Crystal; Space group; System; Method; Result; lab value
monoclinic Sr6Ga2O8NH2F; C2, No. 5; -; r2SCAN; "self-trapping energy for holes 0.98 eV; hole polaron level above the VBM 2.45 eV"; -
D03 WTa3; Fm-3m, No. 225; -; r2SCAN; "shear elastic modulus 75 GPa; Young's modulus of elasticity 202 GPa"; -
MgHg4SeS4; I-4; -; QSGW; lowest direct quasiparticle bandgap at the QSGW level 1.50 eV; -
Sr2MnCu2N; Cmmm; (111) surface; r2SCAN; surface energy σ 0.79 J/m^2; -
δ-molybdenum mononitride; P63mc, No. 186; (10-11) surface plane; PBEsol; surface energy σ 2.48 J/m^2; -
orthorhombic TaCs3Te4; Pnma, No. 62; -; r²SCAN+rVV10; "shear elastic modulus 6 GPa; Young's modulus of elasticity 15 GPa"; -
cubic IrTm; Pm-3m, No. 221; ISPIN = 1; r2SCAN; atomic volume 18.9 Å3/atom; IrTm (Pm-3m): volume = 18.85 Å³/atom (diffraction)
CaCu5-type Co5Y; -; (21-31) surface plane; r2SCAN; surface energy σ 2.05 J/m^2; -
NbCu2Hg2; I4/mmm; -; r2SCAN; heat of formation 0.16 eV atom⁻¹; -
monoclinic ScGdRb2O4; P2/m, No. 10; -; r²SCAN+rVV10; magnetization M 0.00 Bohr magnetons per atom; -
orthorhombic Mg3Er4Si2; Cmmm, No. 65; -; r2SCAN; heat of formation -0.41 eV atom⁻¹; -
orthorhombic Ni3Co2P3; Pbam, No. 55; -; r2SCAN; magnetization M 0.00 Bohr magnetons per atom; -
Ba5La3Sb6; Pc; -; r²SCAN+rVV10; "volumetric mass density 5.83 g/cm^3; ΔE vs. competing phases 23 meV/atom; energy of cohesion 4.26 eV atom⁻¹; Fermi-level density of states 0.64 per eV per atom"; -
tetragonal ZnBeCo2; P4/mmm, No. 123; (102) surface plane, slab: large; r2SCAN; ΔE_H* (r2SCAN) -0.78 eV; -
triclinic NH4Tl3Ge4Cl12; P1, No. 1; -; HSE06; computed bandgap energy 3.55 eV; -
tetragonal vanadyl arsenate; P4/n, No. 85; -; r²SCAN+D4; atomic volume 11.6 Å3/atom; VO(AsO4) (P21/c): volume = 11.92 Å³/atom (298 K, diffraction)
Cu4GeS4; P21/c; (010) surface; r2SCAN; VBM depth below vacuum 5.01 eV; -
trigonal ordered Ge0.0625Si0.9375C; P3m1, No. 156; -; HSE06+D3; heat of formation -0.30 eV atom⁻¹; -
trigonal Hf3ScMnN5; P3m1, No. 156; -; r2SCAN; "volumetric mass density 9.93 g/cm^3; ΔE vs. competing phases 27 meV/atom; energy of cohesion 6.77 eV atom⁻¹; Fermi-level density of states 0.21 per eV per atom"; -
triclinic Ca8Mo7O31B; P1, No. 1; -; r²SCAN+U; "shear elastic modulus 37 GPa; Young's modulus of elasticity 95 GPa"; -
tetragonal IrTi2; I4/mmm, No. 139; (102) surface plane; r2SCAN; surface energy σ 2.48 J/m^2; -
monoclinic NbCu2CsSe2S2; Cc, No. 9; -; r²SCAN+rVV10; computed direct gap E_g^dir 1.90 eV; -
monoclinic ZrSc4N4; C2/m, No. 12; -; revTPSS; "volumetric mass density 4.66 g/cm^3; Fermi-level density of states 0.25 per eV per atom"; -
tetragonal barium iodide; P42/mnm, No. 136; -; HSE06; atomic volume 57.1 Å3/atom; BaI2 (Pnma): volume = 42.18 Å³/atom (diffraction)
tetragonal Al5BeMg9Cu4LiTe20; I-4, No. 82; -; the study of doping limits (r²SCAN+rVV10, against HSE06's band edges); "p-type doping limit above the VBM 0.68 eV; n-type doping limit (E_CBM − E_F) 1.39 eV; lower of the two doping limits, each measured into the gap from its band edge 0.68 eV"; -
InSn2Te2I; Cmcm; -; HSE06; computed direct gap E_g^dir 0.31 eV; -
KAc3GeTe3; R3m; -; r²SCAN+rVV10; bulk modulus K 35 GPa; -
orthorhombic Zn5CuS5Br; Pmc21, No. 26; -; r²SCAN+rVV10; computed bandgap energy 1.12 eV; -
barium tungstate-II; -; -; HSE06; "computed direct gap E_g^dir 5.31 eV; computed band gap including spin-orbit coupling 5.29 eV; volumetric mass density 7.00 g/cm^3; ΔE vs. competing phases 53 meV/atom"; BaWO4 (tetragonal, I41/a): density = 6.4 g/cm³
rhombohedral zinc ferrite; R-3, No. 148; -; HSE06; magnetization M 0.00 Bohr magnetons per atom; -
monoclinic Cu2BiSbS4; P21/c, No. 14; -; r²SCAN+rVV10; "shear elastic modulus 29 GPa; Young's modulus of elasticity 74 GPa"; -
Ni3Si5P; Imm2; -; r2SCAN; magnetization M 0.00 Bohr magnetons per atom; -